Relaxed structures from a DFT study of Pb on Zn's site in ZnTe (F-43m)

They can include metastable forms and reference structures, such as a clean host or a free molecule. Learned potentials proposed many of the starting structures, and made any amorphous part.

A periodic cell (PbTe27Zn26), relaxed in r2SCAN+rVV10:
54
Lattice="9.1221 0 -9.1221 0 9.1221 -9.1221 9.1221 9.1221 0" pbc="T T T"
Te 13.665 13.669 -16.752
Te 10.755 10.898 -16.638
Te 16.434 16.587 -16.571
Zn 12.237 9.287 -15.137
Zn 18.096 15.124 -15.117
Te 10.595 7.64 -13.751
Te 7.554 10.663 -13.727
Te 10.635 13.668 -13.72
Te 13.654 16.721 -13.735
Te 13.782 10.651 -13.607
Te 16.704 13.573 -13.602
Zn 12.136 6.133 -12.222
Zn 9.077 9.155 -12.2
Zn 12.155 12.169 -12.195
Zn 15.181 15.213 -12.209
Zn 15.349 9.211 -12.036
Zn 18.174 12.034 -12.037
Te 10.829 16.575 -10.955
Te 10.609 4.597 -10.718
Te 7.573 7.61 -10.687
Te 13.661 7.628 -10.7
Te 4.537 10.667 -10.708
Te 10.613 10.65 -10.685
Te 13.788 13.566 -10.691
Te 7.571 13.708 -10.688
Te 16.971 10.412 -10.413
Zn 12.281 15.106 -9.282
Zn 9.102 6.097 -9.16
Zn 12.143 9.133 -9.161
Zn 6.056 9.152 -9.184
Zn 15.342 12.03 -9.208
Zn 9.092 12.184 -9.175
Pb 0.962 8.123 -8.195
Te 7.549 4.59 -7.653
Te 4.509 7.637 -7.66
Te 7.578 10.65 -7.653
Te 13.632 10.691 -7.664
Te 10.591 13.735 -7.67
Te 10.619 7.608 -7.644
Zn 9.035 3.131 -6.081
Zn 6.049 6.134 -6.126
Zn 12.132 6.091 -6.133
Zn 9.107 9.138 -6.123
Zn 15.077 9.214 -6.08
Zn 6.073 12.174 -6.109
Zn 12.116 12.219 -6.14
Te 4.524 4.596 -4.621
Te 7.572 7.628 -4.601
Te 10.598 10.691 -4.624
Zn 12.191 9.214 -3.188
Zn 6.048 3.089 -3.093
Zn 9.068 6.06 -3.144
Zn 3.059 3.141 -0.111
Zn 5.995 6.063 -0.074

A periodic cell (PbTe27Zn26, charge -1, atomic moments summing to 0.4 μB), relaxed in r2SCAN+rVV10 with forces of up to 0.13 eV/Å left:
54
Lattice="9.1221 0 -9.1221 0 9.1221 -9.1221 9.1221 9.1221 0" pbc="T T T"
Te 10.507 10.471 -16.862
Te 13.589 13.586 -16.733
Te 16.183 16.459 -16.171
Zn 12.113 9.186 -15.264
Zn 15.185 12.189 -15.182
Zn 12.196 15.212 -15.183
Zn 9.083 6.104 -15.103
Te 10.649 13.601 -13.772
Te 10.637 7.639 -13.672
Te 13.681 10.609 -13.696
Te 13.686 16.781 -13.672
Te 7.625 10.753 -13.643
Te 16.739 13.596 -13.6
Zn 9.115 9.169 -12.155
Zn 12.19 12.184 -12.187
Zn 15.208 15.218 -12.186
Zn 9.087 2.987 -12.056
Zn 12.154 6.132 -12.14
Zn 15.251 9.186 -12.126
Te 11.151 16.52 -11.122
Te 7.605 7.617 -10.652
Te 13.785 13.601 -10.655
Te 10.642 4.567 -10.644
Te 13.684 7.637 -10.626
Te 10.644 10.686 -10.633
Te 4.612 10.752 -10.626
Te 7.649 13.816 -10.608
Te 16.831 10.508 -10.537
Zn 6.201 2.998 -9.164
Zn 3.169 6.091 -9.19
Pb 9.024 17.059 -9.166
Zn 12.039 2.973 -9.076
Zn 9.138 6.112 -9.124
Zn 15.11 6.09 -9.066
Zn 6.101 9.167 -9.138
Zn 12.168 9.169 -9.104
Zn 9.138 12.23 -9.114
Te 7.621 4.574 -7.609
Te 4.582 7.636 -7.618
Te 10.665 7.618 -7.592
Te 7.619 10.687 -7.607
Te 13.651 10.755 -7.615
Te 10.622 13.836 -7.642
Zn 9.184 2.982 -6.2
Zn 3.01 3.19 -6.123
Zn 6.118 6.136 -6.098
Zn 9.153 9.169 -6.087
Zn 5.961 0.254 -5.95
Te 4.571 4.637 -4.563
Te 7.634 7.637 -4.566
Te 10.644 10.752 -4.603
Zn 3.177 0.249 -3.159
Zn 9.202 6.101 -3.131
Zn 6.127 3.183 -3.002

A periodic cell (PbTe27Zn26), relaxed in r2SCAN+rVV10 with forces of up to 0.18 eV/Å left:
54
Lattice="9.1221 0 -9.1221 0 9.1221 -9.1221 9.1221 9.1221 0" pbc="T T T"
Te 10.685 10.717 -16.684
Te 13.64 13.629 -16.719
Te 16.389 16.509 -16.356
Zn 12.171 9.127 -15.198
Zn 15.211 12.171 -15.193
Zn 12.165 15.207 -15.2
Zn 9.11 6.052 -15.119
Te 10.636 7.61 -13.675
Te 13.686 10.619 -13.68
Te 7.593 10.672 -13.656
Te 10.643 13.635 -13.721
Te 13.687 16.695 -13.665
Te 16.735 13.635 -13.639
Zn 9.118 9.146 -12.153
Zn 12.173 12.172 -12.155
Zn 6.1 6.074 -12.148
Zn 12.184 6.137 -12.15
Zn 15.219 9.155 -12.142
Te 10.996 16.519 -10.954
Te 4.595 10.679 -10.652
Te 16.672 10.78 -10.696
Te 10.662 4.598 -10.642
Te 7.604 7.61 -10.64
Te 13.697 7.626 -10.609
Te 10.641 10.658 -10.634
Te 13.73 13.637 -10.632
Te 7.63 13.764 -10.614
Pb 9.082 17.874 -9.155
Zn 6.09 3.07 -9.065
Zn 3.126 6.051 -9.135
Zn 9.128 6.111 -9.114
Zn 15.136 6.058 -9.084
Zn 6.091 9.146 -9.126
Zn 12.16 9.157 -9.099
Zn 9.127 12.198 -9.118
Te 7.607 4.596 -7.584
Te 4.571 7.606 -7.608
Te 10.651 7.615 -7.592
Te 7.611 10.659 -7.606
Te 13.668 10.675 -7.574
Te 10.627 13.75 -7.617
Zn 3.031 3.124 -6.091
Zn 9.096 3.052 -6.084
Zn 6.102 6.134 -6.061
Zn 9.143 9.156 -6.083
Zn 5.984 0.086 -5.962
Te 4.57 4.602 -4.554
Te 10.668 10.673 -4.574
Te 7.631 7.632 -4.542
Zn 3.149 0.091 -3.122
Zn 9.16 6.071 -3.099
Zn 0.058 3.07 -3.032
Zn 6.111 3.128 -3.02
Zn 3.035 3.053 -0.035

A periodic cell (PbTe27Zn26, charge +2), relaxed in HSE06:
54
Lattice="9.1221 0 -9.1221 0 9.1221 -9.1221 9.1221 9.1221 0" pbc="T T T"
Te 13.705 13.707 -16.692
Te 16.649 16.623 -16.652
Te 10.826 10.785 -16.534
Te 7.608 10.626 -13.666
Te 13.687 10.686 -13.678
Te 10.673 13.707 -13.661
Te 16.699 13.704 -13.7
Te 13.684 16.716 -13.682
Te 10.645 7.588 -13.648
Zn 6.094 6.116 -12.15
Zn 9.122 9.125 -12.137
Zn 12.137 12.159 -12.129
Te 16.553 10.761 -10.816
Te 13.667 13.706 -10.668
Te 10.71 16.622 -10.723
Te 10.627 4.557 -10.627
Te 7.605 7.606 -10.634
Te 13.649 7.585 -10.645
Te 4.571 10.625 -10.633
Te 10.636 10.629 -10.634
Te 7.597 13.642 -10.646
Pb 9.134 0.113 -9.111
Zn 6.003 3.113 -9.065
Zn 9.122 6.11 -9.121
Zn 6.102 9.126 -9.12
Zn 12.143 9.124 -9.121
Zn 9.123 12.146 -9.121
Zn 3.078 6.035 -9.043
Te 7.614 4.559 -7.618
Te 4.59 7.588 -7.603
Te 10.636 7.605 -7.608
Te 7.609 10.63 -7.609
Te 13.671 10.625 -7.612
Te 10.642 13.645 -7.6
Zn 3.052 3.03 -6.073
Zn 6.073 6.043 -6.082
Zn 12.153 6.12 -6.091
Zn 9.122 9.124 -6.104
Zn 6.114 12.159 -6.107
Zn 6.037 0.055 -6.036
Zn 9.056 3.123 -5.991
Zn 0.083 6.036 -6.04
Zn 3.128 9.014 -5.992
Te 4.559 4.537 -4.562
Te 7.595 7.584 -4.6
Te 10.633 10.627 -4.579
Zn 3.085 0.056 -3.086
Zn 0.062 3.113 -3.122
Zn 9.032 6.035 -3.082
Zn 6.003 9.008 -3.12
Zn 6.067 3.029 -3.05
Zn 3.044 6.043 -3.043
Zn 3.127 3.122 -0.058
Zn 6.044 6.035 -0.083

A periodic cell (PbTe27Zn26, charge +1, net moment 1 μB), relaxed in HSE06:
54
Lattice="9.1221 0 -9.1221 0 9.1221 -9.1221 9.1221 9.1221 0" pbc="T T T"
Te 13.697 13.693 -16.706
Te 16.586 16.584 -16.583
Te 10.845 10.839 -16.517
Te 10.64 7.59 -13.667
Te 7.602 10.629 -13.673
Te 13.685 10.651 -13.68
Te 10.656 13.692 -13.669
Te 16.709 13.69 -13.694
Te 13.683 16.703 -13.683
Zn 6.091 6.095 -12.153
Zn 12.153 12.157 -12.151
Zn 9.124 9.124 -12.148
Te 16.531 10.828 -10.836
Te 10.781 16.583 -10.783
Te 13.671 13.69 -10.66
Te 10.638 4.562 -10.639
Te 7.603 7.598 -10.64
Te 13.668 7.589 -10.641
Te 4.567 10.629 -10.64
Te 10.641 10.634 -10.64
Te 7.6 13.662 -10.642
Pb 9.131 0.084 -9.114
Zn 6.014 3.104 -9.078
Zn 3.076 6.04 -9.079
Zn 9.123 6.097 -9.121
Zn 6.093 9.124 -9.12
Zn 12.152 9.123 -9.122
Zn 9.123 12.153 -9.121
Te 7.603 4.562 -7.607
Te 4.573 7.589 -7.604
Te 10.64 7.597 -7.604
Te 7.602 10.634 -7.603
Te 13.675 10.629 -7.605
Te 10.642 13.663 -7.603
Zn 3.044 3.035 -6.079
Zn 6.075 6.066 -6.077
Zn 12.155 6.095 -6.087
Zn 9.122 9.123 -6.093
Zn 6.093 12.157 -6.089
Zn 6.032 0.033 -6.031
Zn 9.07 3.107 -6.01
Zn 0.046 6.041 -6.044
Zn 3.098 9.054 -6.022
Te 4.559 4.543 -4.562
Te 7.601 7.589 -4.578
Te 10.64 10.629 -4.571
Zn 3.09 0.033 -3.09
Zn 0.048 3.103 -3.107
Zn 9.074 6.044 -3.073
Zn 6.03 9.055 -3.092
Zn 6.077 3.036 -3.042
Zn 3.046 6.067 -3.044
Zn 3.111 3.108 -0.046
Zn 6.05 6.045 -0.043

A periodic cell (PbTe27Zn26), relaxed in HSE06:
54
Lattice="9.1221 0 -9.1221 0 9.1221 -9.1221 9.1221 9.1221 0" pbc="T T T"
Zn 15.126 15.154 -18.206
Te 10.673 10.694 -16.671
Te 13.626 13.61 -16.715
Te 16.365 16.471 -16.334
Zn 15.192 12.149 -15.193
Zn 12.156 15.188 -15.202
Zn 9.117 6.029 -15.115
Te 10.63 7.6 -13.668
Te 13.662 10.613 -13.69
Te 10.638 13.632 -13.711
Te 13.665 16.687 -13.666
Te 7.591 10.665 -13.646
Te 16.714 13.623 -13.645
Zn 15.186 9.128 -12.167
Zn 12.16 12.151 -12.165
Zn 9.152 15.178 -12.211
Zn 15.208 15.192 -12.158
Zn 12.172 6.106 -12.15
Zn 9.113 9.129 -12.147
Te 10.954 16.541 -10.92
Te 16.609 10.792 -10.739
Te 13.698 13.643 -10.65
Te 10.646 4.572 -10.639
Te 7.594 7.593 -10.641
Te 13.688 7.606 -10.617
Te 10.634 10.643 -10.631
Te 4.588 10.665 -10.645
Te 7.621 13.738 -10.612
Zn 6.057 3.08 -9.078
Zn 3.112 6.048 -9.126
Zn 9.122 6.094 -9.118
Zn 6.089 9.133 -9.123
Zn 12.155 9.132 -9.108
Zn 9.123 12.18 -9.113
Pb 9.006 17.921 -9.141
Te 7.597 4.579 -7.59
Te 4.566 7.605 -7.604
Te 10.643 7.595 -7.593
Te 7.606 10.645 -7.601
Te 13.657 10.664 -7.588
Te 10.628 13.728 -7.611
Zn 9.088 3.045 -6.077
Zn 3.027 3.098 -6.088
Zn 6.088 6.114 -6.066
Zn 3.031 9.111 -6.079
Zn 9.13 9.134 -6.082
Zn 5.97 0.089 -5.96
Te 4.564 4.582 -4.554
Te 10.652 10.662 -4.579
Te 7.618 7.613 -4.545
Zn 3.132 0.081 -3.12
Zn 0.041 3.059 -3.045
Zn 6.102 3.106 -3.011
Zn 3.022 3.027 -0.025

A periodic cell (PbTe27Zn26, charge -1, net moment 1 μB), relaxed in HSE06 with forces of up to 0.11 eV/Å left:
54
Lattice="9.1221 0 -9.1221 0 9.1221 -9.1221 9.1221 9.1221 0" pbc="T T T"
Zn 12.035 12.069 -18.135
Te 10.439 10.433 -16.914
Te 13.612 13.603 -16.734
Te 16.195 16.383 -16.127
Zn 12.066 9.204 -15.299
Zn 9.216 12.077 -15.322
Zn 15.174 12.174 -15.181
Zn 12.199 15.198 -15.18
Zn 9.116 6.064 -15.079
Te 10.648 13.607 -13.754
Te 10.649 7.636 -13.67
Te 13.65 10.593 -13.711
Te 7.636 10.732 -13.645
Te 16.73 13.591 -13.604
Te 13.683 16.741 -13.642
Zn 6.091 6.077 -12.161
Zn 12.178 12.162 -12.185
Zn 9.195 15.2 -12.231
Zn 9.133 3.016 -12.071
Zn 12.15 6.124 -12.128
Zn 9.112 9.147 -12.148
Zn 15.216 9.178 -12.134
Te 11.061 16.542 -11.007
Te 10.661 4.558 -10.607
Te 7.602 7.608 -10.63
Te 13.675 7.633 -10.618
Te 16.739 10.627 -10.59
Te 4.59 10.731 -10.6
Te 10.644 10.66 -10.627
Te 13.737 13.616 -10.646
Te 7.644 13.755 -10.61
Pb 8.644 17.181 -9.416
Zn 3.15 6.082 -9.15
Zn 6.138 3.047 -9.103
Zn 9.129 6.095 -9.106
Zn 15.139 6.087 -9.088
Zn 12.155 9.146 -9.093
Zn 6.088 9.153 -9.121
Zn 9.129 12.191 -9.107
Te 7.622 4.569 -7.571
Te 4.572 7.631 -7.59
Te 10.653 7.605 -7.576
Te 7.613 10.663 -7.589
Te 13.649 10.716 -7.589
Te 10.617 13.792 -7.629
Zn 3.013 3.16 -6.095
Zn 6.109 6.133 -6.068
Zn 9.14 9.15 -6.07
Zn 5.978 0.199 -5.931
Te 10.649 10.713 -4.577
Te 4.568 4.615 -4.542
Te 7.626 7.632 -4.537
Zn 3.164 0.182 -3.114
Zn 6.116 3.128 -2.996

A periodic cell (PbTe27Zn26, charge -2), relaxed in HSE06:
54
Lattice="9.1221 0 -9.1221 0 9.1221 -9.1221 9.1221 9.1221 0" pbc="T T T"
Zn 12.054 12.117 -18.087
Te 10.48 10.476 -16.852
Te 13.676 13.646 -16.823
Te 15.964 16.126 -15.837
Zn 9.164 12.089 -15.3
Zn 12.119 9.237 -15.235
Zn 15.198 12.302 -15.151
Zn 12.249 15.145 -15.232
Te 10.669 13.582 -13.772
Te 7.587 10.705 -13.652
Te 13.711 10.65 -13.711
Te 10.69 7.665 -13.639
Te 16.843 13.641 -13.639
Te 13.595 16.709 -13.569
Zn 9.203 15.139 -12.265
Zn 9.086 9.138 -12.156
Zn 12.18 12.136 -12.176
Zn 15.252 15.121 -12.224
Zn 12.116 6.044 -12.127
Zn 15.223 9.221 -12.115
Zn 18.101 12.109 -12.038
Te 10.945 16.565 -10.935
Te 13.623 7.654 -10.684
Te 13.759 13.589 -10.66
Te 10.62 4.512 -10.611
Te 7.576 7.589 -10.646
Te 4.564 10.713 -10.587
Te 10.619 10.652 -10.63
Te 7.647 13.74 -10.635
Te 16.788 10.514 -10.473
Zn 15.456 6.522 -9.237
Zn 12.26 15.136 -9.18
Zn 6.141 2.999 -9.118
Zn 9.129 6.094 -9.124
Zn 6.092 9.146 -9.113
Zn 12.137 9.138 -9.09
Zn 9.124 12.193 -9.099
Pb 8.771 17.02 -9.064
Te 7.594 4.575 -7.58
Te 4.536 7.62 -7.61
Te 10.648 7.585 -7.567
Te 7.592 10.675 -7.577
Te 13.63 10.695 -7.577
Te 10.646 13.75 -7.627
Zn 0.367 6.877 -6.679
Zn 2.981 3.11 -6.069
Zn 6.08 6.145 -6.074
Zn 9.124 9.145 -6.074
Zn 5.943 0.132 -5.949
Te 4.558 4.588 -4.551
Te 7.614 7.619 -4.524
Te 10.596 10.704 -4.541
Zn 3.088 0.177 -3.07
Zn 6.087 3.107 -2.987

A periodic cell (PbTe27Zn26, charge +2), relaxed in DD-RSH-CAM with forces of up to 0.16 eV/Å left:
54
Lattice="9.1221 0 -9.1221 0 9.1221 -9.1221 9.1221 9.1221 0" pbc="T T T"
Te 13.706 13.71 -16.691
Te 16.667 16.64 -16.67
Te 10.816 10.772 -16.544
Te 7.61 10.624 -13.668
Te 13.688 10.689 -13.677
Te 10.674 13.71 -13.66
Te 16.698 13.707 -13.701
Te 13.684 16.716 -13.682
Te 10.641 7.59 -13.646
Zn 6.094 6.116 -12.15
Zn 9.121 9.125 -12.135
Zn 12.136 12.158 -12.128
Te 16.565 10.747 -10.805
Te 13.666 13.708 -10.669
Te 10.691 16.639 -10.705
Te 10.623 4.556 -10.623
Te 7.605 7.605 -10.635
Te 13.646 7.587 -10.642
Te 4.568 10.623 -10.63
Te 10.636 10.63 -10.634
Te 7.598 13.639 -10.644
Pb 9.134 0.119 -9.11
Zn 6.005 3.111 -9.067
Zn 9.122 6.112 -9.121
Zn 6.105 9.126 -9.121
Zn 12.141 9.124 -9.12
Zn 9.123 12.143 -9.12
Zn 3.074 6.038 -9.043
Te 7.618 4.557 -7.622
Te 4.591 7.59 -7.606
Te 10.637 7.604 -7.608
Te 7.608 10.63 -7.609
Te 13.673 10.623 -7.614
Te 10.641 13.644 -7.601
Zn 3.052 3.026 -6.074
Zn 6.075 6.042 -6.085
Zn 12.153 6.119 -6.091
Zn 9.123 9.124 -6.106
Zn 6.114 12.158 -6.107
Zn 6.041 0.052 -6.04
Zn 9.058 3.122 -5.992
Zn 0.084 6.039 -6.043
Zn 3.129 9.011 -5.992
Te 4.559 4.537 -4.562
Te 7.599 7.586 -4.604
Te 10.631 10.624 -4.577
Zn 3.08 0.052 -3.082
Zn 0.06 3.111 -3.121
Zn 9.031 6.038 -3.078
Zn 6.003 9.004 -3.12
Zn 6.066 3.025 -3.05
Zn 3.041 6.042 -3.041
Zn 3.126 3.121 -0.056
Zn 6.048 6.038 -0.084

A periodic cell (PbTe27Zn26, charge +1, net moment 1 μB), relaxed in DD-RSH-CAM:
54
Lattice="9.1221 0 -9.1221 0 9.1221 -9.1221 9.1221 9.1221 0" pbc="T T T"
Te 13.699 13.695 -16.705
Te 16.589 16.587 -16.585
Te 10.85 10.844 -16.513
Te 10.639 7.59 -13.665
Te 7.602 10.628 -13.672
Te 13.685 10.651 -13.68
Te 10.657 13.693 -13.668
Te 16.708 13.692 -13.696
Te 13.683 16.702 -13.683
Zn 6.091 6.095 -12.153
Zn 12.153 12.156 -12.151
Zn 9.124 9.124 -12.148
Te 16.528 10.831 -10.84
Te 10.779 16.585 -10.781
Te 13.669 13.692 -10.66
Te 10.637 4.563 -10.638
Te 7.603 7.599 -10.639
Te 13.666 7.589 -10.64
Te 4.567 10.628 -10.639
Te 10.641 10.635 -10.64
Te 7.6 13.66 -10.642
Pb 9.132 0.091 -9.114
Zn 6.013 3.104 -9.077
Zn 3.074 6.041 -9.077
Zn 9.122 6.097 -9.121
Zn 6.093 9.123 -9.119
Zn 12.152 9.123 -9.122
Zn 9.122 12.152 -9.121
Te 7.603 4.563 -7.608
Te 4.575 7.589 -7.605
Te 10.641 7.598 -7.604
Te 7.602 10.635 -7.603
Te 13.675 10.628 -7.605
Te 10.642 13.661 -7.603
Zn 3.045 3.033 -6.079
Zn 6.075 6.064 -6.078
Zn 12.155 6.095 -6.087
Zn 9.121 9.123 -6.094
Zn 6.093 12.156 -6.09
Zn 6.033 0.032 -6.032
Zn 9.068 3.107 -6.009
Zn 0.048 6.042 -6.046
Zn 3.099 9.05 -6.022
Te 4.559 4.543 -4.562
Te 7.602 7.589 -4.58
Te 10.639 10.628 -4.571
Zn 3.089 0.032 -3.089
Zn 0.049 3.103 -3.108
Zn 9.071 6.044 -3.072
Zn 6.03 9.051 -3.092
Zn 6.076 3.034 -3.042
Zn 3.046 6.064 -3.044
Zn 3.112 3.109 -0.047
Zn 6.051 6.045 -0.046

A periodic cell (PbTe27Zn26), relaxed in DD-RSH-CAM:
54
Lattice="9.1221 0 -9.1221 0 9.1221 -9.1221 9.1221 9.1221 0" pbc="T T T"
Zn 15.126 15.156 -18.201
Te 10.646 10.67 -16.697
Te 13.621 13.603 -16.716
Te 16.354 16.476 -16.318
Zn 15.191 12.148 -15.193
Zn 12.156 15.186 -15.202
Zn 9.118 6.03 -15.113
Te 10.631 7.603 -13.668
Te 13.66 10.612 -13.691
Te 10.638 13.628 -13.715
Te 13.664 16.681 -13.665
Te 7.594 10.67 -13.64
Te 16.715 13.617 -13.642
Zn 12.175 6.109 -12.15
Zn 15.191 9.131 -12.163
Zn 12.16 12.15 -12.165
Zn 9.157 15.18 -12.211
Zn 15.209 15.189 -12.159
Zn 9.113 9.127 -12.146
Te 10.965 16.552 -10.926
Te 16.627 10.781 -10.72
Te 13.701 13.64 -10.652
Te 10.649 4.579 -10.639
Te 7.593 7.593 -10.641
Te 13.692 7.61 -10.616
Te 10.634 10.644 -10.631
Te 4.596 10.671 -10.643
Te 7.627 13.749 -10.607
Zn 6.061 3.078 -9.074
Zn 3.114 6.05 -9.126
Zn 9.122 6.095 -9.118
Zn 6.091 9.131 -9.122
Zn 12.153 9.13 -9.109
Zn 9.123 12.179 -9.114
Pb 8.994 17.883 -9.147
Te 7.597 4.584 -7.588
Te 4.567 7.608 -7.603
Te 10.643 7.595 -7.593
Te 7.606 10.646 -7.601
Te 13.652 10.668 -7.591
Te 10.625 13.735 -7.616
Zn 9.086 3.039 -6.085
Zn 3.024 3.103 -6.092
Zn 6.088 6.116 -6.063
Zn 3.024 9.111 -6.086
Zn 9.129 9.132 -6.083
Zn 5.963 0.102 -5.952
Te 4.564 4.582 -4.554
Te 10.651 10.665 -4.586
Te 7.619 7.616 -4.542
Zn 3.139 0.096 -3.126
Zn 0.048 3.055 -3.039
Zn 6.108 3.113 -3.007
Zn 3.013 3.018 -0.029

A periodic cell (PbTe27Zn26, charge -1, net moment 1 μB), relaxed in DD-RSH-CAM:
54
Lattice="9.1221 0 -9.1221 0 9.1221 -9.1221 9.1221 9.1221 0" pbc="T T T"
Zn 12.014 12.053 -18.13
Te 10.403 10.388 -16.949
Te 13.597 13.591 -16.735
Te 16.181 16.393 -16.123
Zn 12.055 9.208 -15.31
Zn 9.224 12.062 -15.341
Zn 15.176 12.18 -15.179
Zn 12.209 15.201 -15.174
Zn 9.11 6.068 -15.081
Te 10.65 13.599 -13.767
Te 10.649 7.638 -13.67
Te 13.647 10.597 -13.718
Te 7.645 10.743 -13.638
Te 16.737 13.585 -13.592
Te 13.683 16.75 -13.632
Zn 6.091 6.076 -12.165
Zn 12.179 12.164 -12.185
Zn 9.2 15.195 -12.235
Zn 9.144 3.01 -12.061
Zn 12.154 6.126 -12.131
Zn 9.112 9.144 -12.148
Zn 15.218 9.182 -12.131
Te 11.069 16.556 -11.019
Te 10.668 4.569 -10.606
Te 7.601 7.605 -10.633
Te 13.678 7.635 -10.618
Te 16.756 10.614 -10.57
Te 4.6 10.744 -10.59
Te 10.646 10.663 -10.628
Te 13.745 13.613 -10.645
Te 7.651 13.763 -10.605
Pb 8.649 17.123 -9.41
Zn 3.15 6.087 -9.154
Zn 6.144 3.045 -9.094
Zn 9.129 6.096 -9.105
Zn 15.132 6.078 -9.086
Zn 6.091 9.149 -9.12
Zn 12.153 9.143 -9.093
Zn 9.128 12.186 -9.107
Te 7.623 4.577 -7.562
Te 4.572 7.633 -7.587
Te 10.658 7.601 -7.571
Te 7.611 10.664 -7.586
Te 13.639 10.722 -7.591
Te 10.609 13.806 -7.639
Zn 3.006 3.172 -6.104
Zn 6.107 6.136 -6.063
Zn 9.138 9.145 -6.071
Zn 5.973 0.218 -5.924
Te 10.646 10.72 -4.59
Te 4.569 4.613 -4.542
Te 7.627 7.634 -4.531
Zn 3.169 0.21 -3.115
Zn 6.121 3.135 -2.993

A periodic cell (PbTe27Zn26, charge -2), relaxed in DD-RSH-CAM:
54
Lattice="9.1221 0 -9.1221 0 9.1221 -9.1221 9.1221 9.1221 0" pbc="T T T"
Zn 12.026 12.089 -18.11
Te 10.463 10.411 -16.904
Te 13.639 13.592 -16.744
Te 15.989 16.164 -15.817
Zn 9.206 12.07 -15.347
Zn 12.132 9.264 -15.234
Zn 12.255 15.213 -15.187
Zn 15.295 12.299 -15.113
Te 10.676 13.587 -13.786
Te 10.678 7.663 -13.678
Te 7.605 10.73 -13.673
Te 13.749 10.655 -13.704
Te 16.916 13.685 -13.634
Te 13.612 16.751 -13.535
Zn 9.22 15.143 -12.257
Zn 9.089 9.138 -12.185
Zn 12.2 12.153 -12.187
Zn 15.278 15.136 -12.238
Zn 12.109 6.07 -12.146
Zn 15.239 9.21 -12.087
Zn 6.112 12.239 -12.114
Zn 18.11 12.102 -12.021
Te 10.945 16.592 -10.923
Te 13.638 7.622 -10.665
Te 10.631 10.655 -10.662
Te 13.775 13.61 -10.671
Te 10.634 4.527 -10.612
Te 7.59 7.604 -10.645
Te 4.593 10.735 -10.572
Te 7.643 13.74 -10.601
Te 16.801 10.512 -10.437
Zn 12.236 15.128 -9.177
Pb 8.56 16.91 -9.224
Zn 6.138 3.017 -9.108
Zn 9.131 6.096 -9.124
Zn 15.168 6.228 -9.062
Zn 6.086 9.131 -9.099
Zn 12.138 9.137 -9.118
Zn 9.144 12.175 -9.104
Te 7.606 4.582 -7.573
Te 4.531 7.612 -7.603
Te 10.658 7.594 -7.571
Te 7.607 10.663 -7.577
Te 13.609 10.713 -7.594
Te 10.626 13.747 -7.612
Zn 0.439 7.02 -6.849
Zn 2.973 3.123 -6.067
Zn 6.079 6.143 -6.066
Zn 9.133 9.137 -6.058
Zn 5.928 0.171 -5.96
Te 4.559 4.588 -4.545
Te 7.618 7.613 -4.515
Te 10.595 10.711 -4.535
Zn 3.084 0.207 -3.039

A periodic cell (PbTe27Zn26, charge -2), relaxed in HSE06:
54
Lattice="9.1221 0 -9.1221 0 9.1221 -9.1221 9.1221 9.1221 0" pbc="T T T"
Zn 12.043 12.104 -18.113
Te 10.489 10.46 -16.869
Te 13.642 13.592 -16.74
Te 16.003 16.164 -15.843
Zn 9.197 12.084 -15.32
Zn 12.129 9.248 -15.233
Zn 12.241 15.193 -15.182
Zn 15.264 12.272 -15.103
Te 10.668 13.589 -13.76
Te 10.659 7.652 -13.697
Te 13.728 10.633 -13.695
Te 7.592 10.714 -13.674
Te 16.867 13.671 -13.629
Te 13.623 16.739 -13.554
Zn 12.107 6.081 -12.153
Zn 9.096 9.14 -12.19
Zn 12.2 12.147 -12.179
Zn 15.265 15.135 -12.212
Zn 9.216 15.151 -12.245
Zn 15.24 9.204 -12.09
Zn 18.118 12.124 -12.036
Te 10.954 16.582 -10.916
Te 13.648 7.62 -10.659
Te 10.631 10.648 -10.653
Te 13.757 13.613 -10.658
Te 10.634 4.533 -10.612
Te 7.597 7.606 -10.645
Te 4.583 10.72 -10.583
Te 7.638 13.734 -10.606
Te 16.78 10.55 -10.469
Zn 12.242 15.133 -9.167
Pb 8.564 16.947 -9.23
Zn 6.126 3.026 -9.108
Zn 9.132 6.099 -9.12
Zn 15.173 6.215 -9.058
Zn 6.098 9.142 -9.102
Zn 12.144 9.138 -9.111
Zn 9.152 12.181 -9.103
Te 7.607 4.576 -7.577
Te 4.544 7.617 -7.608
Te 10.659 7.595 -7.566
Te 7.614 10.671 -7.573
Te 13.623 10.704 -7.588
Te 10.64 13.746 -7.615
Zn 0.451 7.031 -6.887
Zn 2.978 3.115 -6.071
Zn 6.085 6.142 -6.07
Zn 9.138 9.145 -6.056
Zn 5.938 0.151 -5.973
Te 4.557 4.591 -4.549
Te 7.622 7.613 -4.516
Te 10.605 10.709 -4.527
Zn 3.093 0.18 -3.053
Zn 6.102 3.11 -2.998
